First-principles data

Formula	Space group	System	Method	Calculated smallest direct gap [eV]	experiment
K2Ag2GeS4 (001) surface	Fddd	5.2 Å thin film	HSE12s	3.625	-
LiBaP (11-20) surface	P-6m2	17.5 Å thin film	HISS	1.367	-
Rb2AgTaS4 (010) surface	Fddd	13.5 Å thin film	DFT (r2SCAN)	2.261	-
AgZnPS4	I-4	(100) surface, 5.7 Å film	hybrid DFT (HSE06)	3.667	bulk AgZnPS4 (Pna21): band gap = 2.76 eV (powder, optical gap)